Calculated properties

Q: What does optB86b-vdW give for TeBr (C2/m)?
A: The density is 5.26 g/cm^3 and the energy above the lowest-energy combination of other phases is 7 meV/atom.

Q: What does r2SCAN+U give for CsMnBr4 (R-3, No. 148)?
A: The formation enthalpy is -1.30 eV per atom.

Q: What does r2SCAN+U give for Y3Fe2Al3O12 garnet?
A: The site magnetic moment (max.) is 4.06 Bohr magnetons, the magnetisation μ_0M is 0.00 T and the ferromagnetic stabilization energy relative to the lowest competing magnetic order is -9 meV per magnetic atom.

Q: What does HSE give for Rb2US4 (I4/mmm, No. 139)?
A: The theoretical VBM–CBM gap is 1.38 eV.

As measured, PbF2 (Pnma) has a volume of 16.01 Å³/atom (diffraction).
Q: What does HSE give for α-PbF2?
A: The average volume per atom is 16.6 Å^3/atom.

Q: What does r2SCAN+rVV10 give for Sr2Ni5O12 (P-1, No. 2) (spin-paired calculation)?
A: The formation enthalpy is -1.45 eV per atom.

Q: What does r²SCAN give for Mn2Pd3Ag15 (R-3m, No. 166)?
A: The total magnetic moment per atom is 0.00 Bohr magnetons per atom.

Q: What does r²SCAN give for Cr3AlC (Pm-3m) (no spin)?
A: The shear modulus G is 116 GPa and the Young's modulus of elasticity is 300 GPa.